When a neutral Cu-on-Ni antisite defect in tetragonal TiNi2Cu (space group No. 123) (32-atom supercell, elemental reference states) is calculated with AM05 (remark: doubtful: it includes the strain energy of another functional's geometry), the E_form is 0.62 eV.

When tetragonal YPd3Au4 (space group No. 139) is calculated with vdW-DF2, the DOS within ~0.2 eV of E_F is 0.496 states/eV per atom.

When P substituting for Se in K2SnSeTe (space group P-1) (1 in 6) is calculated with r2SCAN, the lattice constant a is 4.420 Å, the b lattice parameter is 9.199 Å, the length of lattice vector c is 9.823 Å, the d_avg (doped site to nearest atom) is 2.381 Å and the atomic volume change ΔΩ/Ω_0 is -0.983 %.

We ran LDA on Sn at the Bi position (site 2 of 2) in rhombohedral SrBi2ZrO6 (space group No. 146) (1 of 8 replaced) (remark: doubtful: it includes the strain energy of another functional's geometry) and found that its substitution energy is 0.49 eV.

We ran r2SCAN+rVV10 on Si at the P position in chalcopyrite ZnSnP2 (space group No. 122) (1 of 16 replaced) (remark: doubtful) and found that its total magnetic moment per cell is 0.186 μB and its largest local magnetic moment (spin contribution) is 0.047 μB.

When Hg substituting for Zn in Fe3ZnAl4 (space group P4/mmm) (1 in 4) is calculated with TM (remark: doubtful), the DOS within ~0.4 eV of E_F is 0.630 states/eV per atom, the spin polarisation near the Fermi level is 4.90 %, the total magnetic moment per cell is 6.454 μB and the largest local magnetic moment (spin contribution) is 2.079 μB.

We ran r2SCAN on orthorhombic Zr2PtPd (space group No. 31) and found that its Debye characteristic temperature from elastic data is 253.5 K.

We ran GAM on Cd at the Mg position in rhombohedral MgCN2 (space group No. 166) (1 of 8 replaced) and found that its substitution energy is 2.39 eV.

We ran rVV10 on a 2D slab of monoclinic ordered W0.5Mo0.5SSe (space group No. 12) (2-layer) and found that its calculated minimum direct band gap is 1.467 eV. In the lab, W0.5Mo0.5SSe (alloy, P63/mmc) shows an optical gap of 1.74 eV (nanostructure, UV-Vis absorbance).

When the (001) face of tetragonal TiSiO4 (space group No. 113) (17.1 Å thick layer) is calculated with LDA, the ionization potential (IP) is 5.41 eV.

We ran mBEEF on rhombohedral LaAlO3 (space group No. 167) and found that its calculated largest eigenvalue gap in the neighborhood of the Fermi level is 4.643 eV and its calculated E_LUMO − E_HOMO is 4.643 eV. Measurements on it find a band gap of 5.6 eV (single crystal, optical measurement).

We ran r2SCAN on Co at the Pd position in rhombohedral PtPd3Ga4 (space group No. 146) (1 of 12 replaced) and found that its DOS within ~0.4 eV of E_F is 0.330 states/eV per atom.

We ran HSE06 on the (001) face of orthorhombic TaNb5Mo6 (space group No. 71) (20.3 Å thick layer) and found that its electron work function is 4.55 eV.

We ran r2SCAN on the (110) face of tetragonal Ti4NbRu5 (space group No. 123) (8.7 Å thick layer) and found that its electron work function is 4.54 eV.

We ran PBEsol on rhombohedral SrSnH6 (space group No. 148) and found that its median photon energy of the optical transitions is 5.231 eV.

We ran r2SCAN on tetragonal ordered Cs0.5Rb0.5K2OCl (space group No. 83) and found that its heat of formation is -1.56 eV/atom.

When Ag substituting for Ca in CaLa2Se4 (space group P2/m) (1 in 4) is calculated with HSE06 (remark: doubtful: it includes the strain energy of another functional's geometry), the substitution energy is 5.25 eV.

We ran HSE12s on a 2D slab of rhombohedral BaPb2C2O6F2 (space group No. 166) (2-layer) and found that its calculated band gap E_g is 5.03 eV.

When Sc3PdSn2 (space group P4/mmm) is calculated with PBEsol+DMFT, the long-time d-shell moment in the paramagnet (maximum over sites) is 0.021 μB, the largest instantaneous d-shell moment m_inst is 0.749 μB and the mass enhancement m*/m is 1.002.

When a (010) film of YAlO3 (about 11 Å thick (on the ordered crystal's own axes), with Se for the outermost O) is calculated with HISS, the electron affinity is 4.03 eV.

When the (100) face of tetragonal BaNiGa3 (space group No. 107) (11.0 Å thick layer) is calculated with r2SCAN, the surface formation energy is 0.83 J/m^2.

We ran PET-OMAD-S (machine-learned potential) on a neutral Al-on-Cu antisite defect in trigonal AgCuAl4 (space group No. 156) (24-atom supercell, elemental reference states) and found that its E_form is -0.22 eV.

When a sheet of ZrS2 (space group R-3m) (2 layers) is calculated with rVV10, the cleaving energy is 0.39 J/m^2.

When the (110) face of cubic FeRhPdZn (space group No. 216) (4.2 Å thick layer) is calculated with PBEsol, the magnetization M is 1.02 μB/atom.